[DFT-r2SCAN] TiPt5Si (I4/mmm, #139): volume = 15 Å³/atom
[DFT-r2SCAN] NaTiS4 (C2/c): volume = 24 Å³/atom
[DFT-r2SCAN] MnNb35N18 (P1, #1): volume = 13 Å³/atom
[r²SCAN+rVV10] BaY2Hf4S12 (C2/m, #12): volume = 26 Å³/atom
[DFT-r2SCAN] GeSi2C3 (Cmc21, #36): volume = 11 Å³/atom
[DFT-r2SCAN] Cs2SnSe3 (C2/m, #12): volume = 41 Å³/atom; vs observed: volume = 41.20 Å³/atom (diffraction)
[r²SCAN+rVV10] Sr3TaF11 (Cmce): volume = 14 Å³/atom
[DFT-r2SCAN] Ta11TcGe24 (C222, #21): volume = 16 Å³/atom